HfSnTe2Se2 (space group C2), uniaxial strain ε = +1.5% along [100] by r²SCAN => longest center-to-vertex distance in the Hf coordination polyhedron 2.747 angstrom
Sr2ZrSnO6 (space group P4/mmm), keeping the Sr2RuSnO6 lattice by PBE => calculated Eg (direct) 3.993 eV
Al4PAs2Sb (space group R3m) by MACE-MPA-0 (machine-learned potential) => volume per atom 24 Å³ per atom
Ca2Cu6P5 (space group I4/mmm), biaxial ε∥ = +2%, (001) plane by AM05 => calculated band gap Eg 0.0 eV [lab value: unstrained Ca2Cu6P5 (I4/mmm): band gap = 0 eV (a metal, no gap)]
Sr2TiNbO6 (space group I4/m), +3% biaxial strain in the (001) plane, other dimensions held by PBE => nearest-neighbor distance averaged over all atoms 2.191 angstrom, smallest first-neighbour distance of niobium 2.017 angstrom, longest center-to-vertex distance in the Nb coordination polyhedron 2.055 angstrom
Sn7Si5 (space group P3m1) by BLYP => calculated band gap Eg 0.0 eV
fcc Sb (space group Fm-3m) by SCAN (remark: doubtful) => average vF 14.43 10⁵ m/s
HfZrCu2Si4 (space group P4mm) by PBE => formation enthalpy -0.5 eV per atom
AlGa3As2Sb2 (space group P1), P1-ordered, unlike-pair fraction 42% by HSE06 (remark: doubtful: it includes the strain energy of another functional's geometry) => total energy with respect to the Cm-ordered phase -19.12 meV/atom
cubic perovskite calcium hafnium oxide (space group Pm-3m) by PET-OMat-S (machine-learned potential) => volume per atom 14 Å³ per atom
BaCaHf2O6 (space group P4/mmm) by PBEsol => minimum optical phonon frequency ω_min at the Γ point (imaginary modes negative) -148.3 cm⁻¹
OsPb (space group P213) by PET-MAD-S 1.6 (machine-learned potential) => incompressibility 132 GPa